Simulation summary

formula  symmetry  case  method  calculated E_g^dir [eV]  experimental value
W₃Mo₂S₁₀  #8  -  HISS  2.254  -
magnesium acetylide (MgC₂)  -  thin film exposing the (110) face, ≈14 Å thick, C → Si substitution at the outermost C sites  HSEsol  2.897  -
barium copper sulfur fluoride (BaCuSF)  #129  (100)-oriented surface, slab thickness = 16.1 Å  HSE06  2.682  bulk BaCuSF (P4/nmm): band gap 3.2 eV (optical measurement)
strontium pyrophosphate (Sr₂P₂O₇)  #12  (110)-oriented surface, slab thickness = 17.0 Å  HSE06  5.641  -
Sr2CdO3  P-3m1  -  HSE06  3.874  -
Mg₃MoN₄  #12  (001)-oriented surface, slab thickness = 12.1 Å  TASK  2.846  -
Ba₄BiI₅  #71  (100)-oriented surface, slab thickness = 5.2 Å  HSE12s  1.931  -
In₂Al₃As₅  #8  (010)-oriented surface, slab thickness = 4.1 Å  HISS  2.853  -
Sr2BiI  -  (11-20) film, about 10 Å thick (on the ordered crystal's own axes), with P for the outermost Bi  HSE06  1.615  -
SrCaMgAsSb  Cmc21  -  HSE06  1.724  -
SrNiO3  P63mc  -  PBEsol  1.352  -
Y₃Sc₂InN₆  #12  (100)-oriented surface, slab thickness = 10.0 Å  HSE12  1.972  -
CdZn2S2Se  P63mc  (10-10) surface, 10.3 Å film  HSE06  2.652  -
Na₄SnSe₄  #114  (001)-oriented surface, slab thickness = 10.9 Å  r²SCAN  2.147  -
zinc bromide (ZnBr₂)  #122  (110)-oriented surface, slab thickness = 8.2 Å  HSE12  4.913  -
SrInAlTe₄  -  thin film exposing the (100) face, thickness: approx. 12 Å, indexing: ordered cell, substitution: S for outermost Te  v2-sregTM  1.738  -